Simulation summary

Q: What does DFT-PBEsol give for B1 In5 P6 (C2/m) (pressurized to 5 GPa)?
A: The lattice constant a is 19.02 Å, the lattice constant b is 3.695 Å, the lattice constant c is 6.540 Å, the density is 5.908 g/cm³, the mean distance to the nearest neighbour is 2.409 Å and the shortest distance from In to its first shell of neighbours is 2.576 Å.

Task: estimate the HSE06+D3 result for COS (R3m) (at 8 GPa).
Answer: lattice constant a 5.311 Å, lattice constant c 5.435 Å, density 2.254 g/cm³, mean distance to the nearest neighbour 1.285 Å, shortest distance from S to its first shell of neighbours 1.534 Å and longest distance from S to its first shell of neighbours 1.534 Å
Experimentally, COS (F0_2, R3m) at ambient pressure has a = 6.21, c = 5.87 Å (below 135 K).

Q: What does DFT-PBE give for intermetallic Ti₂Cr₂FeBi₂ (I4/m)?
A: The lattice constant a is 10.43 Å and the lattice constant c is 4.716 Å.

Task: estimate the DFT-HSE06 result for corundum-type Mg₄Ta₂O₉ (pressurized to 6 GPa).
Answer: lattice constant a 5.100 Å, lattice constant c 13.85 Å, density 6.422 g/cm³, mean distance to the nearest neighbour 1.947 Å, shortest distance from O to its first shell of neighbours 1.890 Å and longest distance from O to its first shell of neighbours 2.162 Å
Measurements on Mg4Ta2O9 (P-3c1) at ambient pressure find a = 5.165, c = 14.046 Å (diffraction).